Calculated properties

ScSi2NbO8 in I-4
functional: r2SCAN meta-GGA
enthalpy of formation: -3.09 eV/atom

rhombohedral CaTiO3 in R3c
functional: GGA-PBEsol
enthalpy of formation: -3.27 eV/atom
experiment: CaTiO3 (Pnma): formation enthalpy = -1661 kJ/mol, or -3.442 eV/atom (298 K, Kubaschewski's thermochemical tables)

MnIrCo4 in F-43m
functional: TM
remark: doubtful: it includes the strain energy of another functional's geometry
enthalpy of formation: 0.04 eV/atom

trigonal Zr3TiBi2Sb2 in P3m1
functional: HSE06 hybrid DFT
enthalpy of formation: -0.56 eV/atom

tetragonal Au5AgSi in P4/mmm
functional: GGA-PBEsol
enthalpy of formation: -0.06 eV/atom

rhombohedral Lu2PbI2 in R-3m
functional: HSE06+D3(BJ)
enthalpy of formation: -1.29 eV/atom

tetragonal Zn4Cu in I4/mmm
functional: HSE06 hybrid DFT
enthalpy of formation: -0.02 eV/atom

Ti2SiGe in P2/m
functional: GGA-PBEsol
enthalpy of formation: -0.57 eV/atom